DFT-PBEsol predicts that a neutral Ge-site vacancy in Ti6PtGe2 in P-62m, hexagonal (27-atom cell, from the pure elements) has an energy of formation of 4.1 eV.
DFT-r2SCAN predicts that Si substituting for As (site 1 of 2) in SrLaAs2O8 in I-4 (1 in 4) has a substitution energy E_sub of -2.1 eV.
DSH predicts that S substituting for N in CsCdN3O6 in R3 (8.33% S) has a computed largest gap near EF of 4.591 eV, a computed gap between the highest occupied and lowest unoccupied levels of 4.591 eV, a net spin magnetisation per cell of 1 μB and a largest on-site spin moment of 0.198 μB.
r2SCAN+D3(BJ) gives a neutral Nb-site vacancy in NbWGe2Si2 in P4mm, tetragonal (24-atom cell, from the pure elements) an energy of formation of 4.5 eV.
r2SCAN+SOC predicts that In substituting for Ta (7-fold site) in Ta3B4 in Immm (1 in 15) has a density of states within about 0.4 eV of the Fermi energy of 0.238 states/eV per atom.
EAM (force field) gives TiNi4Cu3 in I4/mmm, tetragonal a compression modulus of 134 GPa.
DFT-r2SCAN gives As substituting for Si in LaCu2GeSi in I4mm (1 in 5) a unit-cell parameter a of 4.188 Å, a lattice constant c of 10.07 Å, an average distance from the dopant site to its 5 nearest neighbors of 2.552 Å and a relative change in mean atomic volume of 0.686 %.
DFT-r2SCAN predicts that a neutral Al-site vacancy (site 3 of 4) in NbRu3Co2Al4 in P4mm, tetragonal (40-atom cell) has a mean outward NN displacement Δr around the defect of -0.052 Å and a displacement d_max of the most displaced host atom of 0.124 Å.
DD-r2SCANH predicts that a vanadium dopant on a Mg site in wolframite-type MgWO4 in P2/c, monoclinic (1 in 4) has a computed largest gap near EF of 3.061 eV, a computed gap between the highest occupied and lowest unoccupied levels of 2.215 eV, a net spin magnetisation per cell of 3 μB and a largest on-site spin moment of 2.545 μB. In experiments on undoped MgWO4 (wolframite, monoclinic, P2/c), the band gap is 4.06 eV.
WC gives SrMg5Se6 in C2/m (remark: doubtful: it includes the strain energy of another functional's geometry) an E_f of -1.5 eV/atom.
DFT-HSE06 gives Mn3Cr8Si5 in Pm-3m, cubic a density of states within about 0.4 eV of the Fermi energy of 0.308 states/eV per atom, a spin polarization near EF of -99.61 % and a largest on-site spin moment of 2.356 μB.
SOGGA predicts that Ru2PtNi (11-20) in R3m, rhombohedral (8.0 Å film) has a density of states within about 0.2 eV of the Fermi energy of 1.512 states/eV per atom.
DFT-r2SCAN gives a Sr dopant on a Ca site in CaPdBN in P4/nmm, tetragonal (1 in 16) a substitution energy E_sub of 0.3 eV.
DFT-r2SCAN predicts that Hf2Ru in P4/mmm, tetragonal has an E_f of -0.5 eV/atom.
DFT-PBEsol gives ordered BaZr0.5Ti0.5O3 in Fm-3m, cubic a unit-cell parameter a of 8.146 Å, a crystal density of 6.264 g/cm^3, an avg. NN distance rNN of 2.170 Å and a mean bond length at the Ba site for 12-fold coordination of 2.881 Å.
DFT-PBEsol gives Ti2Se3 in P21/m, monoclinic (remark: without LO-TO splitting) a top zone-centre optical mode of 323 cm-1.
HSE03 gives a neutral La-on-Zr antisite in LaZr2CrN4 in P21/m, monoclinic (32-atom cell) (remark: doubtful: differences from other cells or methods may come from unequal k-meshes, smearings or other settings) a largest on-site spin moment of 2.313 μB.
DFT-r2SCAN predicts that Ba4Mg4PbGe3 in I4mm, tetragonal has an average volume per atom of 30 Å³ per atom.
DFT-r2SCAN predicts that Y3GaSe2 (010) in Immm, orthorhombic (8.6 Å film) has a surface energy of 0.8 J m⁻².
DFT-PBEsol gives a neutral As-on-P antisite in AlB3PAs3 in Pm, monoclinic (32-atom cell) a density of states within about 0.4 eV of the Fermi energy of 0.062 states/eV per atom.
DFT-PBEsol predicts that PrNi4Cd in F-43m, cubic has a density of states within about 0.4 eV of the Fermi energy of 1.744 states/eV per atom, a spin polarization near EF of 69.21 % and a largest on-site spin moment of 1.636 μB.
r2SCAN+SOC predicts that Ti3WAl2C2 in P3m1, trigonal has a density of states within about 0.4 eV of the Fermi energy of 0.375 states/eV per atom.
DFT (LDA) predicts that Sr2IrCuO6 in I4/m (remark: not the ground state) has a net spin moment of 0.1 Bohr magnetons per atom.
B3LYP predicts that Ti substituting for Cr in Rb2NaCrCl6 in Fm-3m (1 in 4) has a computed largest gap near EF of 2.014 eV, a net spin magnetisation per cell of 10 μB and a largest on-site spin moment of 2.714 μB.